Crystal & Symmetry & Case & Theory & Remark & Result & experiment \\
\hline
Cu$_{3}$Bi & #194 & - & PET-OMAD-S (machine-learned potential) & - & lowest optical phonon at the zone centre (negative if imaginary) 49.45 cm⁻¹ & - \\
C7H5As & Pc & - & r2SCAN+D3(BJ) & - & mean electron mass 1.91 electron masses & - \\
Sc$_{3}$CuO & #63 & uniaxially strained by +2% along [100] & PBEsol & - & calculated band gap 0.00 eV & - \\
C$_{8}$H$_{6}$Cl$_{4}$ & #2 & - & rVV10 & - & energy of formation -0.21 eV per atom & - \\
Pt$_{5}$Au & #123 & - & vdW-DF-C09 & - & energy of formation 0.03 eV per atom & - \\
RuCo$_{2}$Ni & #8 & - & PBEsol & - & shortest distance from Ru to its first shell of neighbours 2.494 Å; longest distance from Ru to its first shell of neighbours 2.541 Å & - \\
MnFe11Co4Pd2Ni2 & I4mm & - & PBEsol & - & volume 11.5 Å³ per atom & - \\
Cs$_{2}$MoI$_{3}$Br$_{3}$ & #164 & under biaxial strain of -2% in the (0001) plane & HSE06 & - & largest spin moment on one atom 1.829 μB & - \\
Co$_{5}$NiCu & #107 & - & EAM (force field) & - & volume 11.2 Å³ per atom & - \\
Zr$_{3}$Ir$_{2}$PdZnIn$_{2}$ & #38 & - & MACE-MPA-0 (machine-learned potential) & without LO-TO splitting & top optical phonon 214 cm⁻¹ & - \\
Ge5Si4C & Imm2 & - & GFN1-xTB (tight binding) & - & density of states within about 0.2 eV of the Fermi level 0.067 states/eV per atom & - \\
Re$_{3}$ZrS$_{4}$Te$_{4}$ & #160 & - & MACE-MPA-0 (machine-learned potential) & without LO-TO splitting & top optical phonon 387 cm⁻¹ & - \\
BaCdO2 & P4/mmm & - & MACE-MPA-0 (machine-learned potential) & - & volume 18.0 Å³ per atom & BaCdO2 (Pnma): volume 16.86 Å³/atom (diffraction) \\
Ti$_{6}$Cd$_{2}$C & #225 & - & MACE-MPA-0 (machine-learned potential) & - & shear modulus (Hill average) 43.38 GPa; Young's modulus (Hill average) 115.5 GPa; elastic constant C11 141.2 GPa; elastic constant C12 100.6 GPa; elastic constant C44 71.76 GPa; Poisson's ratio (Hill average) 0.331 & - \\
CdGd$_{3}$O & #166 & - & SevenNet-0 (machine-learned potential) & - & volume 22.9 Å³ per atom & - \\
Ag$_{2}$Sn$_{3}$GeAs$_{6}$ & #1 & - & PBEsol & - & energy of formation 0.03 eV per atom & - \\